According to OFR2, anti-NiAs-type chromium(I) hydride has a C33 of 497 GPa, a C44 of 199 GPa and a C66 of 135 GPa.
When MoSi2 (I4/mmm) is measured, the C33 is 514.5 GPa, the C44 is 204.2 GPa and the C66 is 193.6 GPa. At the AM05 level, tetragonal moly disilicide shows a C33 of 539 GPa, a C44 of 213 GPa and a C66 of 209 GPa.
According to HSE06+D3, α-tungsten monoboride has a C33 of 697 GPa, a C44 of 278 GPa and a C66 of 312 GPa.
In experiments on Zr (P63/mmc), the C33 is 164.8 GPa (single crystal, ultrasonic), the C44 is 32 GPa (hcp, single crystal, 298 K) and the C66 is 35.3 GPa (α, single crystal, 298 K). According to HSEsol, α-Zr (P63/mmc) has a C33 of 187 GPa, a C44 of 45.6 GPa and a C66 of 55.7 GPa.
According to HSE06+D3, orthorhombic calcium zirconium trioxide (No. 62) has a C33 of 281 GPa, a C44 of 88.7 GPa and a C66 of 102 GPa.
According to BLYP, alpha-BeH2 (Ibam) has a C33 of 80.8 GPa, a C44 of 30.9 GPa and a C66 of 18.0 GPa.
According to PBE0, barium sulphate (No. 62) has a C33 of 101 GPa, a C44 of 4.1 GPa and a C66 of 19.7 GPa.
In experiments on FeF2 (P42/mnm), the C33 is 173.2 GPa (298 K). At the revPBE level, rutile iron difluoride shows a C33 of 130 GPa, a C44 of 30.1 GPa and a C66 of 62.3 GPa.
Experimentally, Ca3Al2Si3O12 (Ia-3d) has a C44 of 104.6 GPa (grossular, garnet, single crystal, 298 K, 99 mol% grossular). According to PBE+D3, Ca3Al2Si3O12 (No. 230) has a C33 of 305 GPa, a C44 of 97.2 GPa and a C66 of 97.2 GPa.
Measurements on RbCl (Fm-3m) find a C44 of 4.7 GPa (single crystal, 300 K). At the AM05 level, B1 rubidium chloride shows a C33 of 30.5 GPa, a C44 of 5.4 GPa and a C66 of 5.4 GPa.
Measurements on Si (Fd-3m) find a C33 of 165.7 GPa (single crystal, literature standard; sample axes, axes 1 and 2 not cube axes) and a C44 of 79.2 GPa (293 K). At the DFT-PBEsol level, elemental silicon shows a C33 of 156 GPa, a C44 of 73.5 GPa and a C66 of 73.5 GPa.
In the lab, KTaO3 (Pm-3m) shows a C44 of 99 GPa (cubic perovskite, single crystal, Brillouin scattering). At the BLYP level, perovskite potassium metatantalate shows a C33 of 388 GPa, a C44 of 97.0 GPa and a C66 of 97.0 GPa.
According to BEEF-vdW, zinc tungsten oxide (No. 13) has a C33 of 257 GPa, a C44 of 48.2 GPa and a C66 of 9.8 GPa.
Experiment gives Sr2RuO4 (I4/mmm) a C33 of 257.2 GPa (tetragonal layered perovskite, single crystal, 4 K, resonant ultrasound spectroscopy), a C44 of 65.7 GPa (300 K, resonant ultrasound spectroscopy) and a C66 of 61.2 GPa (300 K, resonant ultrasound spectroscopy). According to r²SCANh, layered perovskite Sr2RuO4 (I4/mmm) has a C33 of 266 GPa, a C44 of 62.5 GPa and a C66 of 59.0 GPa.
At the HSE06+D3 level, Cu6Sn5 (C2/c) shows a C33 of 172 GPa, a C44 of 48.9 GPa and a C66 of 57.6 GPa.
Experimentally, CsBr (Pm-3m) has a C44 of 7.6 GPa (single crystal, 298 K, adiabatic). According to vdW-DF-cx, B2 caesium bromide has a C33 of 31.2 GPa, a C44 of 9.9 GPa and a C66 of 9.9 GPa.